Computed values

Calculations on monoclinic VNb₂TaO₁₀ (Pm) (uniaxial [010] strain of -1.2%) with PBE yield a maximum first-shell Ta–neighbour separation r_max of 2.256 Å and a mean strain normal to the load axis of 0.381 %.

With vdW-DF-cx, we obtain for Sn2AsI (R-3m) (at 1.5 GPa) (remark: doubtful) an electronic density of states near the Fermi level (within about 0.2 eV) of 0.130 states/eV per atom.

Calculations on trigonal Mo₄CrTaN₆ (P3m1) with PET-OMat-S (machine-learned potential) yield a Hill shear modulus of 191.9 GPa, an E_Hill of 479.0 GPa, an elastic stiffness c11 of 471.6 GPa, an elastic stiffness c12 of 174.7 GPa, an elastic stiffness c13 of 232.3 GPa and an elastic stiffness c33 of 700.0 GPa.

Calculations on rock-salt CaTe (Fm-3m) with PBE yield a volume per atom of 32.6 Å³ per atom. Experimentally, it has a volume of 31.93 Å³/atom (diffraction).

With RPBE+SOC, we obtain for AgAl3 (P4/mmm) a volume per atom of 17.1 Å³ per atom.

With PBEsol, we obtain for In2Al5Sb7 (I-4m2) a hole effective mass (harmonic mean over directions) of 0.128 mₑ.

Calculations on cubic AlLaO₃ ((001) plane strained biaxially by +2%) with PBE (remark: without LO-TO splitting) yield a highest-frequency Γ mode without LO–TO splitting of 689 cm-1.

Calculations on rhombohedral In₂PSb (R3m) with PBE yield a volume per atom of 31.3 Å³ per atom.